DFT results

We ran r2SCAN on RuNi$_2$Cu in P-6m2, No. 187 ((11-20) biaxial strain, ε = -0.5%) and found that its density of states within about 0.2 eV of the Fermi level is 0.962 states/eV per atom, its mean Fermi velocity is 3.519 10⁵ m/s, its energy relative to the unstrained cell is 0.705 meV/atom and its mean in-plane stress, positive in tension is -1.964 GPa. When SiC in I212121 is calculated with PET-OMAD-S (machine-learned potential), the bulk modulus is 176 GPa. As measured, SiC (β (3C), F-43m) has a bulk modulus of 225 GPa (298 K, from elastic constants). We ran WC on B2 RuAl in Pm-3m (-4.5% uniaxial strain along [111]) and found that its resistivity times mean free path, ρλ (in the basal plane) is 5.553 10⁻¹⁶ Ω m² and its resistivity times mean free path, ρλ (along c) is 5.517 10⁻¹⁶ Ω m². When Ta2VB4 in Immm is calculated with r2SCAN, the energy of formation is -0.79 eV per atom. We ran rev-vdW-DF2 on HfSnSe$_2$Te$_2$ in P-3m1, No. 164 and found that its volume is 29.0 Å³ per atom. When Ta$_2$Se$_3$ in P2$_1$/m, No. 11 ((100) biaxial strain, ε = -1.2%) is calculated with r2SCAN, the lattice constant a is 6.651 Å, the lattice constant b is 3.384 Å, the lattice constant c is 9.158 Å, the density is 9.944 g/cm³, the mean distance to the nearest neighbour is 2.570 Å and the shortest distance from Ta to its first shell of neighbours is 2.515 Å. Experimentally, Ta2Se3 (P21/m) has a = 6.495, b = 3.408, c = 9.206 Å (cell quoted from ICSD 42982, on the paper's own axes). Experimentally, unstrained Ta2Se3 (Mo2S3 type, P21/m) has a density of 10.04 g/cm³ (X-ray density, X-ray diffraction). We ran r²SCAN+D3(BJ) on Sr$_2$Ca$_4$P$_3$At$_3$ in C2/m, No. 12 and found that its hole mass (harmonic mean over directions) is 0.671 m_e. When LiCuGa$_2$Se$_4$ in I-42m, No. 121 (uniaxial strain ∥ [100]: -0.5%) is calculated with HSE06 (remark: without LO-TO splitting), the top optical phonon is 374 cm⁻¹. We ran TASK on CsKNaAu3Bi2 in R3m and found that its mean electron mass is 0.21 electron masses. When LiYTe$_2$ in R-3m, No. 166 is calculated with PET-OMAD-S (machine-learned potential), the lowest optical phonon at the zone centre (negative if imaginary) is 93.42 cm⁻¹. When TaAl$_2$ in Cmmm, No. 65 is calculated with SevenNet-l3i5 (machine-learned potential), the lowest optical phonon at the zone centre (negative if imaginary) is 100.1 cm⁻¹. When Ta$_3$Co in P4/mmm, No. 123 is calculated with PET-OMat-S (machine-learned potential) (remark: without LO-TO splitting), the top optical phonon is 193 cm⁻¹. We ran HSE06 on YZr$_2$Rh$_3$ in P4/mmm, No. 123 and found that its energy of formation is -0.99 eV per atom. When MgTiAuAg in F-43m, No. 216 is calculated with TM, the volume is 16.9 Å³ per atom. When CsK$_2$OI in P4/mmm, No. 123 is calculated with r²SCAN+D4, the energy of formation is -1.45 eV per atom. When ordered CuIn$_{0.5}$Ga$_{0.5}$Se$_2$ in I-4, No. 82 is calculated with HSE12s (remark: doubtful: it includes the strain energy of another functional's geometry), the energy of mixing from CuInSe2 and CuGaSe2 in the I-42m structure is -4.672 meV/atom. We ran LAK on NiPt$_2$Zn in P4/mmm, No. 123 and found that its density of states within about 0.2 eV of the Fermi level is 0.501 states/eV per atom, its mean Fermi velocity is 5.213 10⁵ m/s, its spin polarisation near the Fermi level is -36.83 % and its largest spin moment on one atom is 0.966 μB. When CsCl-type NiMn (uniaxial strain ∥ [001]: +1.5%) is calculated with HSE06 (remark: without LO-TO splitting), the top optical phonon is 254 cm⁻¹. When SrZn$_2$GaSn in Imm2, No. 44 is calculated with HSE06, the volume is 22.5 Å³ per atom. When Sc2MoAl2Ga in C2/m (+5.4% shear strain between [010] and [100]) is calculated with HSE06, the calculated band gap is 0.00 eV. We ran PBEsol on TaMnIrAl in F-43m, No. 216 (uniaxial strain ∥ [111]: -0.75%) and found that its energy relative to the unstrained cell is 0.893 meV/atom and its uniaxial stress, positive in tension is -2.672 GPa. We ran mBEEF on Nb$_3$Co in Fm-3m, No. 225 and found that its volume is 15.5 Å³ per atom. When Ba2SnPbO6 in C2/m (-1% uniaxial strain along [100]) is calculated with DD-r²SCANH, the calculated smallest direct gap is 2.032 eV. We ran PBEsol+D3 on Ca$_2$BiBr in R-3m, No. 166 and found that its calculated band gap is 0.60 eV. When W$_3$N in P6$_3$22, No. 182 is calculated with r2SCAN, the density is 17.76 g/cm³, the mean distance to the nearest neighbour is 2.093 Å, the lattice constant a is 5.079 Å, the lattice constant c is 4.733 Å and the mean distance from the W site to its 2 nearest neighbours is 2.093 Å. When Tl$_2$SnCd$_2$Te$_4$ in C2/m, No. 12 is calculated with PBEsol (remark: doubtful), the static permittivity is 48.3. When YRhTe in F-43m, No. 216 is calculated with PET-MAD-S 1.6 (machine-learned potential), the longitudinal speed of sound in a polycrystal is 4.560 km/s, the transverse speed of sound in a polycrystal is 2.328 km/s and the elastic Debye temperature is 273.3 K. When SrPH in R3m is calculated with PBEsol, the elastic Debye temperature is 334.2 K. We ran r2SCAN on MgZn$_2$Se$_3$ in I-4m2, No. 119 ((001) biaxial strain, ε = -1%) and found that its calculated smallest direct gap is 2.264 eV. When LuCoZn in Imma, No. 74 is calculated with r2SCAN, the volume is 15.6 Å³ per atom. When Ga5Al2P3Sb4 in R3m (-3% biaxial strain in the (0001) plane) is calculated with r2SCAN, the lattice constant a is 4.018 Å, the lattice constant c is 72.07 Å, the density is 4.858 g/cm³, the mean distance to the nearest neighbour is 2.453 Å, the shortest distance from Ga to its first shell of neighbours is 2.360 Å and the longest distance from Ga to its first shell of neighbours is 2.648 Å. We ran vdW-DF3-opt2 on ScZrRuAu in P4mm, No. 99 and found that its density of states within about 0.2 eV of the Fermi level is 0.837 states/eV per atom.